Calculated properties

Cr3Ir (Immm, no. 71) / MACE-MPA-0 (machine-learned potential) / volume: 12.5 Å³/atom [observed: Cr3Ir (Pm-3n): volume 12.71 Å³/atom (diffraction)]
Na3Li2RuO4 (C2) / r²SCAN / volume: 12.9 Å³/atom